Computed values

Within LDA, MnSbO$_{4}$ (space group I4$_{1}$md, No. 109) is found to have a net magnetic moment μ of 0.00 μB/atom.
Within r2SCAN+rVV10, BaSbSe$_{2}$F (space group P$\bar{1}$, No. 2) is found to have a net magnetic moment μ of 0.00 μB/atom.
GdZnIn (space group P6$_{3}$/mmc, No. 194) was studied in r2SCAN, where its net magnetic moment μ equals 2.51 μB/atom.
Within r2SCAN+rVV10, Li$_{3}$CaVN$_{3}$ (space group R$\bar{3}$, No. 148) is found to have a net magnetic moment μ of 0.00 μB/atom.
Cd$_{13}$Sb$_{10}$ (space group P$\bar{1}$, No. 2) was studied in r2SCAN+rVV10, where its net magnetic moment μ equals 0.00 μB/atom.
Within PBEsol, Co$_{3}$SbN (space group Fd$\bar{3}$m, No. 227) (remark: the magnetic order is undecided) is found to have a net magnetic moment μ of 0.09 μB/atom.
AgAuP3 (space group C2/m) was studied in r2SCAN+rVV10, where its net magnetic moment μ equals 0.00 μB/atom.
NaMnTe$_{2}$ (space group Fd$\bar{3}$m, No. 227) was studied in r2SCAN, where its net magnetic moment μ equals 1.00 μB/atom.
Within r2SCAN, Fe$_{2}$IrTcO$_{8}$ (space group Cmm2, No. 35) is found to have a net magnetic moment μ of 0.00 μB/atom.
In experiments on Mn2RhSn (I-4m2), the saturation moment per atom is 0.4925 μB (inverse tetragonal Heusler, 1.8 K, SQUID magnetometry). tetragonal Mn$_{2}$RhSn was studied in r2SCAN, where its net magnetic moment μ equals 0.00 μB/atom.
Within HSE06+D3, RbAuCO$_{3}$ (space group Fmmm, No. 69) is found to have a net magnetic moment μ of 0.00 μB/atom.
TlTaOCl$_{4}$ (space group C2, No. 5) was studied in r2SCAN+rVV10, where its net magnetic moment μ equals 0.00 μB/atom.